Calculated properties

With B3PW91, we obtain for niobium at the zinc position (site 4 of 5) in 15R-ZnS (6.67% Nb) a computed maximum bandgap in the neighbourhood of the Fermi energy of 1.217 eV, a cell spin magnetic moment of 3 Bohr magnetons and a maximum spin magnetic moment on a single atom of 1.864 Bohr magnetons. As measured, undoped ZnS (sphalerite, F-43m) has a band gap of 3.7 eV (0 K). With rMS-RPBEl, we obtain for a neutral selenium vacancy defect in Al2S2Se (No. 109) (40-atom cell) a computed maximum bandgap in the neighbourhood of the Fermi energy of 3.019 eV and a computed ε(lowest unoccupied) − ε(highest occupied) of 3.019 eV. Calculations on phosphorus at the selenium position (site 2 of 3) in Zn5S2Se3 (No. 8) (1 in 9) with WC yield a computed maximum bandgap in the neighbourhood of the Fermi energy of 1.475 eV and a computed ε(lowest unoccupied) − ε(highest occupied) of 0.000 eV. In experiments on ZnS0.4Se0.6 (alloy, F-43m), the band gap is 2.83 eV (film, optical transmittance). Calculations on iridium at the calcium position in titanite-type CaGe2O5 (No. 15) (1 in 4) with r2SCAN meta-GGA (remark: doubtful) yield a computed maximum bandgap in the neighbourhood of the Fermi energy of 1.457 eV. Calculations on Ga7NP3As3 (No. 8) with PBE0 yield a computed maximum bandgap in the neighbourhood of the Fermi energy of 0.619 eV and a computed ε(lowest unoccupied) − ε(highest occupied) of 0.619 eV. With HSE06 hybrid DFT, we obtain for Ga5ScN6 (No. 156) a computed maximum bandgap in the neighbourhood of the Fermi energy of 3.334 eV and a computed ε(lowest unoccupied) − ε(highest occupied) of 3.334 eV. Calculations on nitrogen at the sulfur position in a sheet of ZrS2 (1 in 24) with r2SCAN meta-GGA yield a computed maximum bandgap in the neighbourhood of the Fermi energy of 1.623 eV and a computed ε(lowest unoccupied) − ε(highest occupied) of 0.000 eV. Calculations on tellurium at the selenium position in Bi2O2Se (No. 139) (20% Te) with HISS+SOC yield a computed maximum bandgap in the neighbourhood of the Fermi energy of 0.977 eV and a computed ε(lowest unoccupied) − ε(highest occupied) of 0.977 eV. Calculations on barium at the lanthanum position in NiLaO6At (No. 149) (1 in 6) with r2SCAN meta-GGA yield a computed maximum bandgap in the neighbourhood of the Fermi energy of 0.677 eV and a computed ε(lowest unoccupied) − ε(highest occupied) of 0.000 eV. With r2SCAN meta-GGA, we obtain for RaFAt (No. 129) a computed maximum bandgap in the neighbourhood of the Fermi energy of 3.834 eV and a computed ε(lowest unoccupied) − ε(highest occupied) of 3.834 eV. With HSE06 hybrid DFT, we obtain for a neutral Al vacancy (site 1 of 2) in Ga2AlP3 (Cm) (36-atom cell) (remark: doubtful: the moment doesn't fit the electron count, so bands are partly filled on this k-mesh) a computed maximum bandgap in the neighbourhood of the Fermi energy of 1.358 eV, a computed ε(lowest unoccupied) − ε(highest occupied) of 0.000 eV, a cell spin magnetic moment of 1.5 Bohr magnetons and a maximum spin magnetic moment on a single atom of 0.394 Bohr magnetons. Calculations on niobium at the chromium position in Ag2Cr2SbS6 (No. 12) (1 in 6) with HISS yield a computed maximum bandgap in the neighbourhood of the Fermi energy of 0.748 eV, a computed ε(lowest unoccupied) − ε(highest occupied) of 0.748 eV, a cell spin magnetic moment of 14 Bohr magnetons and a maximum spin magnetic moment on a single atom of 2.962 Bohr magnetons.